Simulation summary

| Compound | Space group | Case | Functional | Result | measured |
|---|---|---|---|---|---|
| SiO2 | P6322 | +1.2% biaxial strain in the (0001) plane | non-SCC DFTB (tight binding) | lowest optical phonon at the zone centre (negative if imaginary) -30.16 cm⁻¹ | - |
| ZrTe$_{2}$I$_{2}$ | - | sheet | LDA | ionization energy 5.57 eV | - |
| BiNbO4 | Cmmm | - | SevenNet-l3i5 (machine-learned potential) | shear modulus (Hill average) 53.27 GPa; Young's modulus (Hill average) 142.0 GPa | - |
| rhombohedral TiAl$_{3}$O$_{6}$ | No. 146 | - | MACE-MPA-0 (machine-learned potential) | shear modulus (Hill average) 110.8 GPa; Young's modulus (Hill average) 283.8 GPa; elastic constant C11 408.2 GPa; elastic constant C12 168.8 GPa; elastic constant C13 119.2 GPa; elastic constant C33 327.0 GPa | - |
| Ta5Ge3 | I4/mcm | -0.75% biaxial strain in the (001) plane | PBE | strain normal to the (001) plane 0.643 % | - |
| In2PAs | P-4m2 | - | PBE+D3 | volume 27.5 Å³/atom | - |
| cubic Ag | No. 229 | - | r²SCAN+D3(BJ) | volume 17.0 Å³/atom | Ag (Fm-3m): volume = 17.05 Å³/atom (293 K, diffraction) |
| orthorhombic ZrO$_{2}$ | No. 68 | at the lattice parameters of TiO$_{2}$ | PBEsol | highest zone-centre vibration of the computed cell 832.8 cm⁻¹ | - |